Calculations on PbHgSeTe (space group R3m) (at 0.5 GPa) with r²SCAN yield a D(E) averaged from about 0.2 eV below to about 0.2 eV above E_F of 0.204 states/eV per atom and an avg. Fermi velocity v_F of 4.565 10⁵ m/s.

With HSE06@PBE, we obtain for PbZn5SeTe5 (space group P3m1) (remark: doubtful: the step to a band edge, which was taken from another method's bands, may not hold here) a theoretical minimum vertical band gap of 0.907 eV.

With PBE+D4, we obtain for rock salt AlN (+1.6% biaxial strain in the (111) plane) a lowest ω_opt(Γ) (< 0 if imaginary) of 440.4 1/cm.

Calculations on rhombohedral ordered Ge₁.₅Si₁.₅N₄ (space group No. 146) with LDA yield a bulk modulus B of 235 GPa.

With PBE+D3(BJ), we obtain for hexagonal ordered GaSe₀.₅S₀.₅ (space group No. 187) a formation energy of -0.6 eV/atom.

With PBEsol, we obtain for InGa2P3 (space group I-4m2) an elastic-constant Debye temperature T_D of 374.8 K.

With vdW-DF-cx, we obtain for orthorhombic TaCrN₂ (space group No. 44) (on the lattice of TaNbN2) a total magnetic moment per atom of 0.2 μ_B/atom.

With PET-MAD-S 1.6 (machine-learned potential), we obtain for cubic ordered Sc₀.₂₅Al₀.₇₅N (space group No. 221) (+2% uniaxial strain along [110]) an E_strain of 5.361 meV atom⁻¹ and a σ (uniaxial, tension positive) of 9.251 GPa.

Calculations on FeTeS (space group P21/c) (-1% uniaxial strain along [010]) with PBE yield a V/N of 17 Å^3/atom.

Calculations on cubic TiO₂ (space group No. 227) with HSEsol yield a theoretical E_gap of 4.8 eV. Experimentally, TiO2 (TiO2(B)) has a band gap of 3.0 eV (n-type).

Calculations on orthorhombic GeS (space group Pnma) with rVV10 yield a theoretical minimum vertical band gap of 1.367 eV. Experiment gives GeS (Pnma) a smallest direct gap of 1.6 eV (single crystal, room-temperature absorption).

Calculations on orthorhombic GeZr₂SiO₈ (space group No. 35) (Cmm2 order with 60% unlike pairs) with SCAN yield a theoretical E_gap of 3.1 eV.

Calculations on tetragonal Ga₂AlAs₂Bi (space group No. 119) with PBE+D3 yield a V/N of 26 Å^3/atom.

Calculations on beta-PbO with PBE+D3(BJ) yield a longest Pb–X distance (X = first-shell neighbor) of 2.494 Å.

Calculations on an ultrathin sheet of GaTe (+1% biaxial strain in its plane) with r²SCAN yield a VBM depth below vacuum of 5.5 eV.

Calculations on tetragonal SrHfS₃ (space group No. 99) with SevenNet-l3i5+D3(BJ) (machine-learned potential) (remark: without LO-TO splitting) yield a highest-frequency Γ mode without LO–TO splitting of 373 1/cm.

With r²SCAN, we obtain for TaNb3O8 (space group Cmmm) (remark: doubtful: this method may have relaxed the cell to another structure than the given one) a D(E) averaged from about 0.4 eV below to about 0.4 eV above E_F of 0.326 states/eV per atom.

Calculations on RhAl3 (space group P-6m2) with PBE yield a D(E) averaged from about 0.2 eV below to about 0.2 eV above E_F of 0.486 states/eV per atom.

With MACE-MPA-0 (machine-learned potential), we obtain for an ultrathin sheet of SbVSe₄ (-1.6% uniaxial strain in its plane, at right angles to a shortest lattice vector) an E_strain of 1.442 meV atom⁻¹ and a uniaxial stress (tension positive) of -0.715 N/m.

Calculations on cubic MnFeCr₄S₈ (space group No. 216) with PBEsol (remark: not the ground state) yield a total magnetic moment per atom of 1.4 μ_B/atom.

With PBEsol, we obtain for zinc blende CuBr (+1% uniaxial strain along [111]) (remark: without LO-TO splitting) a highest-frequency Γ mode without LO–TO splitting of 148 1/cm. Measurements on unstrained CuBr (F-43m) find a highest zone-centre phonon of 135 cm⁻¹ (77 K, inelastic neutron scattering).

With PBE, we obtain for MnFeC2O6 (space group R-3) (+3% biaxial strain in the (0001) plane) a lattice constant a of 4.905 Å, a c-axis length of 15.14 Å, a theoretical density of 3.645 g/cc, a mean nearest-neighbour (NN) spacing of 1.485 Å, a smallest first-neighbour distance of oxygen of 1.302 Å and a longest O–X distance (X = first-shell neighbor) of 1.302 Å.

Calculations on rock-salt TiN (space group Fm-3m) with PBE yield a V/N of 10 Å^3/atom. Experiment gives it a volume of 9.51 Å³/atom (diffraction).

Calculations on hexagonal SnSi₂ (space group No. 191) with PBEsol yield a theoretical E_gap of 0.0 eV.

With PBE, we obtain for an ultrathin sheet of PtTe₂ (+2.25% uniaxial strain along a shortest lattice vector) a VBM depth below vacuum of 4.8 eV.

Calculations on monoclinic ordered Ga₀.₆₂₅Al₀.₃₇₅N (space group No. 8) (+1.2% biaxial strain in the (001) plane) with LDA yield an average electron effective mass of 0.21 mₑ.

Calculations on rhombohedral ScGaO₃ (space group No. 155) with r²SCAN (remark: without LO-TO splitting) yield a highest-frequency Γ mode without LO–TO splitting of 665 1/cm.

Calculations on Cs2Cu2Cl3I3 (space group Cm) with PBE yield a formation energy of -1.0 eV/atom.

With PBEsol, we obtain for triclinic ZrNbN₂ (space group No. 2) a V/N of 11 Å^3/atom.

Calculations on rhombohedral PtNi₃Ga₄ (space group No. 146) with LDA (VWN) yield a D(E) averaged from about 0.2 eV below to about 0.2 eV above E_F of 0.327 states/eV per atom.

With HSE06@PBE, we obtain for trigonal Al₆As₅Sb (space group No. 156) a theoretical minimum vertical band gap of 1.330 eV.

Calculations on tetragonal ordered AlP₀.₂₅As₀.₇₅ (space group No. 121) with PET-OMat-S (machine-learned potential) yield a lowest ω_opt(Γ) (< 0 if imaginary) of 101.7 1/cm.